Crystal	Symmetry	Method	Remark	Elastic constant C33 [GPa]	Elastic constant C44 [GPa]	Elastic constant C66 [GPa]	measured
diamond (carbon)	-	BEEF-vdW	-	1058	562	562	C44 = 550 GPa (diamond)
fcc copper	-	OFR2	-	206	92.5	92.5	C44 = 75 GPa (from elastic measurements), C66 = 75.2 GPa (single crystal)
zincblende cadmium selenide	F-43m, #216	r2SCAN+D4	-	64.2	22.3	22.3	-
magnesium chromite	Cmcm, #63	B3LYP	-	366	131	92.3	-
B20 cobalt monosilicide	-	PBE0	-	332	124	124	C44 = 115.9 GPa (single crystal, 300 K)
zircon-type ZrSiO4	-	HSE06+D3	-	503	114	49.1	C33 = 490 GPa (zircon, single crystal, set iii of three), C44 = 113.1 GPa (single crystal, 295 K, adiabatic), C66 = 48.5 GPa (ultrasonic pulse superposition and phase comparison)
cubanite (CuFe2S3)	Pnma, #62	DFT-LDA	it relaxed far from the starting structure	179	39.6	40.6	-
wurtzite zinc sulfide	-	revPBE+D3	-	149	25.7	30.4	C33 = 138 GPa (single crystal, ultrasonic), C44 = 28.6 GPa, C66 = 32.4 GPa